First-principles data

When Sc4In3YN8 (Pm) (-1.6% biaxial strain in the (001) plane) is calculated with DFT (r2SCAN), the average volume per atom is 12.0 Å³ per atom.
We ran PET-OMat-S (machine-learned potential) on InGaP2 (No. 8) (uniaxially strained by +1.5% along [100]) and found that its average volume per atom is 23.8 Å³ per atom.
We ran PBE+D3 on ZB InAs (uniaxially strained by +1% along [001]) and found that its average volume per atom is 28.8 Å³ per atom. When unstrained InAs (F-43m) is measured, the volume is 27.79 Å³/atom (diffraction).
We ran DFT (PBE) on Ni2GeSi (No. 31) and found that its average volume per atom is 13.0 Å³ per atom.